Calculated properties

| compound | symmetry | case | functional | remark | result | experiment |
|---|---|---|---|---|---|---|
| MnTcI3Br3 | P1, triclinic | - | r²SCAN+U | - | lead of parallel spins over the best other order -14 meV per magnetic atom | - |
| TlYCdTe3 | R3m | - | HSE06 | - | computed band gap 1.42 eV | - |
| intermetallic TaNiAl | Cmcm, orthorhombic | - | r²SCAN+rVV10 | - | density 10.74 g/cm³; energy above competing phases -1 meV/atom; cohesive energy 6.15 eV/atom; states at Fermi level 0.47 per eV per atom | - |
| Au7Cd | P-6m2 | - | r2SCAN | - | bulk modulus 142 GPa | - |
| VReO6 (vanadium rhenium oxide) | P1, triclinic | - | r²SCAN+rVV10 | - | density 5.81 g/cm³; cohesive energy 5.76 eV/atom | - |
| LiMn2O2(AsO4) | P-1, triclinic | - | r²SCAN+U | - | largest atomic moment 3.27 μB; magnetisation 0.00 T; lead of parallel spins over the best other order -42 meV per magnetic atom | - |
| SbSCl7 | Fmm2 | - | r²SCAN+D4 | - | magnetic moment 0.00 μB/atom | - |
| NaLiMgSi | F-43m | - | r2SCAN | - | volume 18.1 Å³/atom | - |
| P3N3Br6Cl2 | Cm | - | r²SCAN+D4 | - | magnetic moment 0.00 μB/atom | - |
| ThMn3CoB (thorium manganese cobalt boride) | P6/mmm, hexagonal | - | r2SCAN | - | volume 14.6 Å³/atom | - |
| PbSn3O8 (lead tin oxide) | P2_1/c, monoclinic | - | r²SCAN+rVV10 | - | formation energy -1.71 eV/atom | - |
| intermetallic Sc3Ni2CuAl3 | P-62m, hexagonal | - | r2SCAN | - | formation energy -0.58 eV/atom | - |
| Mg(OH)2·H2O | Cc, monoclinic | - | r²SCAN+D3 | - | energy above competing phases 26 meV/atom | - |
| HgMn3O6 (mercury manganese oxide) | P2/m, monoclinic | - | r²SCAN+U | - | formation energy -1.65 eV/atom | - |
| HfNI | R-3m, rhombohedral | - | r²SCAN+D4 | - | volume 20.9 Å³/atom | - |
| Fe(OH)Cl2·H2O | P1, triclinic | double counting: following, kelvin: 600 | PBEsol+DMFT at 600 K | - | magnetic ions' share of the states at the poorer edge of the gap by DMFT, taken as 0 if there is no gap or a wide band sets it 33 % | - |
| SmFeN2 (samarium iron nitride) | P3_121, trigonal | - | r2SCAN | 4f levels left out | computed band gap 1.25 eV | - |
| TlSr2PoO6 | P-1, triclinic | - | r2SCAN | - | magnetic moment 0.00 μB/atom | - |
| BaGeOTeSe | P2_12_12_1, orthorhombic | - | HSE06+D3 | - | computed least direct gap 2.80 eV; density 5.50 g/cm³; energy above competing phases -16 meV/atom | - |
| MnTiBr5 | C2/m | - | r²SCANh | - | band gap by r2SCANh 2.14 eV; excess of the least direct gap over the band gap by r2SCANh 0.06 eV | - |
| LiFeF4 (lithium iron fluoride) | I4_1md, tetragonal | - | r²SCAN+U | - | formation energy -2.82 eV/atom | - |
| RbBrCl | I4/mmm, tetragonal | - | HSE06 | - | computed band gap 3.32 eV | - |
| PtIBr | Pc, monoclinic | - | r²SCAN+D4 | - | barrier to sliding 5.14 meV/Å²; barrier to sliding, at the harder gap if there are two 5.14 meV/Å² | - |
| MoSiO4 | C2/m | - | r2SCAN | - | shear modulus 93 GPa; Young's modulus 243 GPa | - |
| intermetallic GdMg6Rh3 | P6/mmm, hexagonal | - | r2SCAN | - | volume 19.0 Å³/atom | - |
| RbKSe (rubidium potassium selenide) | Pnma, orthorhombic | - | HSE06 under pressure (with r²SCAN+rVV10's cells and pressures) | - | HSE06 gap's slope with the logarithm of the volume -3.73 eV; least direct HSE06 gap's slope with the logarithm of the volume -3.73 eV | - |
| GdRu2CP | Cmcm, orthorhombic | - | r2SCAN | - | largest atomic moment 6.97 μB; magnetisation 0.00 T; size of the spin polarisation at Fermi level 0.0 %; lead of parallel spins over the best other order -7 meV per magnetic atom | - |
| AlMoO4 | P-421m | - | r²SCAN+U | - | formation energy -2.55 eV/atom | - |
| HfTe5 (hafnium telluride) | Cmcm, orthorhombic | - | HSE06 | - | computed band gap 0.00 eV | band gap 0.02 eV (single crystal, Arrhenius fit of resistance) |
| KNaCuAs (potassium sodium copper arsenide) | Amm2, orthorhombic | - | r2SCAN | - | density 3.34 g/cm³; energy above competing phases 37 meV/atom; cohesive energy 2.60 eV/atom | - |
| LiMnTiBr6 (lithium manganese titanium bromide) | P312, trigonal | - | r²SCAN+U+rVV10 | - | volume 25.9 Å³/atom | - |
| ZrNi3 | Pm-3m | - | PBE | - | formation energy -0.44 eV/atom | - |